DFT results

[DFT-LDA] Ti2MoAl (Fm-3m), neutral Mo-on-Al antisite, 32-atom cell (remark: doubtful: the average over energy may be far from the value at the Fermi level itself, and can even change the other way): electronic density of states near the Fermi level (within about 0.4 eV) = 0.759 states/eV per atom
[r²SCAN] ordered Ge0.9Si0.1 (Cm), neutral germanium vacancy (site 6 of 9), 30-atom cell, Si-rich (remark: doubtful): formation energy E_f = 2.53 eV
[MACE-MPA-0 (machine-learned potential)] PtPd2Hg (C2/m), (010) surface, 7.3 Å film: surface formation energy = 1.27 J m-2
[GGA-PBE] In3AlSc2N6 (P1): average volume per atom = 14.5 A^3/atom
[r²SCAN] WO2, substitutional phosphorus on the oxygen site in a sheet, 4.17% P: distance between the outermost atomic planes = 3.056 Å, avg. dopant–NN distance (3 neighbors) = 2.412 Å, per-atom area change ΔA/A0 = 1.486 %
[HSE] SiC7 (P-42m), neutral hydrogen interstitial, under +0.8% of biaxial strain in the (001) plane, 32-atom cell: calculated HOMO-LUMO gap = 1.490 eV, net spin magnetic moment per cell = 0.998 Bohr magnetons, maximum atom-resolved spin moment = 0.354 Bohr magnetons
[GGA-PBEsol] Al2O3, (0001)-cut slab, about 9 Å thick, with In for the outermost Al: calculated smallest valence-to-conduction band gap at the same k-point = 1.996 eV
[GGA-PBEsol] AgSi4 (Fmmm): DOS at the Fermi level = 0.297 states/eV per atom
[PET-OMat-S (machine-learned potential)] CrZr2B2 (P4/mbm), substitutional vanadium on the zirconium site, 1 in 12 (remark: not the ground state): energy of substitution = 0.29 eV
[B3LYP] SnZrS3Se (P3m1), neutral sulfur vacancy (site 2 of 3), 24-atom cell (remark: doubtful: the moment doesn't fit the electron count, so bands are partly filled on this k-mesh): calculated largest energy gap near the Fermi level = 0.703 eV, calculated HOMO-LUMO gap = 0.000 eV, net spin magnetic moment per cell = 1.481 Bohr magnetons, maximum atom-resolved spin moment = 0.184 Bohr magnetons
[r²SCAN] ordered Zr0.5Ti0.5O2 (Pmc21): average volume per atom = 18.5 A^3/atom
[GGA-PBEsol] ordered Ti0.5Zr0.5N (P4/mmm), neutral titanium vacancy, 32-atom cell: mean outward relaxation of the nearest neighbours around the defect = 0.121 Å, maximum change in position of a host atom = 0.121 Å
[GGA-PBEsol] TiNbH4 (R-3m), Mn substituting for Ti, 1 in 4: unit-cell edge length a = 3.122 Å, c = 15.21 Å, avg. dopant–NN distance (8 neighbors) = 1.792 Å, relative change in volume per atom = -2.850 %
[GGA-PBE] Mg2PCl (P3m1), (11-20) slab, 4.0 Å film: surface formation energy = 0.46 J m-2
[PET-OMat-S+D3(BJ) (machine-learned potential)] Bi2Sb4Te9 (C2/m), ultrathin sheet, 1 layer: cleavage energy Ecl = 0.38 J m-2
[GGA-PBEsol] Hf4SnZrO12 (I222): average volume per atom = 24.5 A^3/atom
[GGA-PBEsol] Mg3ZnSi4O12 (C2): avg. distance from Mg to its 6 NNs = 2.110 Å, avg. distance from Zn to its 6 NNs = 2.167 Å
[rev-vdW-DF2] ordered WS1.5Se0.5 (Pm), ultrathin sheet, 2 layers: calculated smallest valence-to-conduction band gap at the same k-point = 1.357 eV
[HSE06@PBE] Cd2MgSe3 (I-4m2), (100) surface, 6.4 Å film: ionization potential = 6.29 eV
[DFT-LDA] SnGe5 (P3m1), neutral Ge vacancy (site 5 of 5), 24-atom cell, Ge-rich (remark: doubtful: it includes the strain energy of another functional's geometry): formation energy E_f = 1.51 eV
[r²SCAN] TaVC2 (P4/mmm): elastic stiffness coefficient c13 = 123.2 GPa, elastic stiffness coefficient c33 = 720.3 GPa, elastic stiffness coefficient c44 = 196.5 GPa, νH = 0.212, aggregate compressional wave velocity VP = 7.767 km/s, polycrystalline shear wave velocity = 4.697 km/s
[GGA-PBEsol] LiPtGa2 (Fm-3m): unit-cell edge length a = 6.098 Å [lab value: a = 6.055 Å (diffraction)]
[rSCAN] Cd2AsPO6, ultrathin sheet: calculated energy band gap = 1.88 eV
[DFT-LDA] NiCoBaAs2 (I-4m2): electronic density of states near the Fermi level (within about 0.2 eV) = 1.040 states/eV per atom, degree of spin polarisation around EF = -13.39 %, maximum atom-resolved spin moment = 0.391 Bohr magnetons
[HSE] BiSb3Te6 (Pm): calculated smallest valence-to-conduction band gap at the same k-point = 0.237 eV [lab value: BiSb3Te6 (alloy, R-3m): band gap 0.17 eV (FTIR absorption edge)]
[r²SCAN+D3(BJ)] brucite-type H2CdO2: average volume per atom = 9.8 A^3/atom [lab value: H2CdO2 (Cm): volume 9.85 Å³/atom (diffraction)]
[r²SCAN] tetragonal TiCaO3 perovskite: average volume per atom = 11.2 A^3/atom [lab value: volume 11.76 Å³/atom (298 K, diffraction)]
[GGA-PBEsol] ZnPd2La (P63/mmc): bulk modulus = 96 GPa
[GGA-PBEsol] Mo2C (Pbcn), (001) slab, 10.4 Å film: electronic density of states near the Fermi level (within about 0.2 eV) = 0.719 states/eV per atom
[EAM (force field)] γ-CuTi (P4/nmm): average volume per atom = 14.8 A^3/atom [lab value: volume 14.22 Å³/atom (diffraction)]
[DFT-LDA] ordered Mg0.5Zn0.5O (P3m1), (11-20) slab, 9.9 Å film: calculated energy band gap = 1.98 eV [lab value: Mg0.5Zn0.5O (alloy): band gap 4.5 eV (film, metastable solid solution)]
[GGA-PBE] SnSiO4 (Cmmm), (010) surface, 6.4 Å film: electron affinity (EA) = 5.59 eV